PBEsol predicts that Zr3HfO8 (I-42m, tetragonal) (remark: doubtful: two programs disagree under PBEsol) has a lattice thermal conductivity (κ_xx + κ_yy + κ_zz)/3 at room temperature of 3.753 W/(m·K) and a mean phonon thermal conductivity κ_ph at room temperature, excluding phonon-isotope scattering of 3.759 W/(m·K).
vdW-DF2 predicts that Zr2CrPt (Cmmm, orthorhombic) has a density of states within about 0.4 eV of the Fermi energy of 0.804 states/eV per atom, a degree of spin polarisation around E_F of -26.17 % and a highest spin moment of any atom of 0.704 μB.
PBEsol predicts that 8H-carborundum (P63mc, hexagonal) (remark: without LO-TO splitting) has an ω_max(Γ) of 941 1/cm. Measurements on SiC (3-layer polytype, F-43m) find a highest zone-centre phonon of 795 cm⁻¹ (Raman).
mBJ predicts that titanium orthosilicate (Cmmm, orthorhombic) has an electron band mass of 1.13 mₑ.
rev-vdW-DF2 predicts that Sc3Te2Se (P-3m1, trigonal) (ε_[0001] = -1.5%, uniaxial) has a calculated energy band gap of 0.0 eV.
PBEsol predicts that Sn2GePb5 (Pm, monoclinic) has an average distance from the Pb site to its 4 nearest neighbors of 2.918 Å.
PBEsol gives Sr2CdS3 (Immm) (remark: doubtful) a hole eff. mass (directional harmonic avg.) of 0.623 mₑ.
PBEsol gives Sr4SnS5 (I4/mmm, tetragonal) a lowest optical phonon frequency at Γ (imaginary shown as negative) of -93.26 1/cm.
r2SCAN gives FePtF6 (R-3, rhombohedral) a crystal density of 5.933 g/cm^3 and a unit cell dimension c of 13.90 Å.
r2SCAN gives CoCu4 (C2/m, monoclinic) a density of states within about 0.4 eV of the Fermi energy of 0.407 states/eV per atom, a degree of spin polarisation around E_F of -32.81 % and a highest spin moment of any atom of 1.948 μB.
PET-OMat-S (machine-learned potential) gives Ni4GaAl3 (P4/mmm, tetragonal) a bulk modulus of 156 GPa.
r2SCAN gives Al3P2As (P3m1, trigonal) (biaxially strained by +2.25% in the (0001) plane) an a-axis lattice constant of 4.005 Å, a unit cell dimension c of 9.494 Å, a crystal density of 2.743 g/cm^3, an average nearest-neighbor distance ⟨d_NN⟩ of 2.395 Å, a minimum distance from Al to its nearest neighbors of 2.372 Å and a d_max from Al to its first coordination shell of 2.457 Å.
HSE06 predicts that Au2ZnSiO4 (I-4, tetragonal) has a formation energy of -1.1 eV/atom.
MACE-MPA-0 (machine-learned potential) predicts that Sc3GaC (P63/mmc) has a c11 of 174.4 GPa, a c12 of 37.82 GPa, a c13 of 15.50 GPa, a c33 of 99.17 GPa and a c44 of -4.55 GPa.
r²SCAN+D3(BJ) predicts that GaAl3AsP2Sb (Cm) has a calculated energy band gap of 0.9 eV.
HSE06 gives monoclinic copper germanium sulphide (biaxially strained by -1.5% in the (001) plane) a mean atomic volume of 18 Å3/atom.